First-principles data

As measured, Nb12O29 (C2/m) has a volume of 13.96 Å³/atom (diffraction). SevenNet-l3i5 (machine-learned potential) gives Nb12O29 (C2/m) a mean atomic volume of 15 A^3/atom.

LDA gives MgPb₃Se₂Te₂ (#65) a mean atomic volume of 28 A^3/atom.

PET-MAD-S 1.6 (machine-learned potential) gives Cs4Ag2PAs (Amm2) (-0.8% biaxial strain in the (100) plane) a mean atomic volume of 36 A^3/atom.

PET-MAD-S 1.6 (machine-learned potential) gives PdAuAl₂ (#225) a mean atomic volume of 15 A^3/atom.